Simulation summary

compound; space group; case; functional; result; lab value
Ca2PbHfO6; P2_1/c; -; r2SCAN+rVV10; E_f -2.9 eV per atom; -
Sr2RhH5; P4/nmm; -; PBE; "calculated density 4.21 g/cc; decomposition energy (negative if stable) -14 meV atom⁻¹; cohesive energy of the solid 3.10 eV per atom"; Sr2RhH5 (fluorite-type metal lattice, Fm-3m): density = 4.2 g/cm³
LuSF; R-3m; -; HSE06; volume per atom 19 Å³ per atom; volume = 18.72 Å³/atom (diffraction)
La2CuRhO6; P21/c; -; r2SCAN; "calculated density 7.34 g/cc; decomposition energy (negative if stable) 0 meV atom⁻¹; cohesive energy of the solid 5.75 eV per atom; total DOS at the Fermi energy 0.03 per eV per atom"; -
Os3Sb2As4; P-1; no spin; r2SCAN; volume per atom 19 Å³ per atom; -
Li8MgGe; R-3m; -; PBE; E_f -0.2 eV per atom; -
Li5Ni3N3; P-62m; -; derived from the RPA on formation and cohesion (on PBEsol's orbitals); E_form(RPA) normalised by the number of N atoms -1.19 eV; -
LaPd2Si2; I4/mmm; -; r2SCAN; volume per atom 18 Å³ per atom; -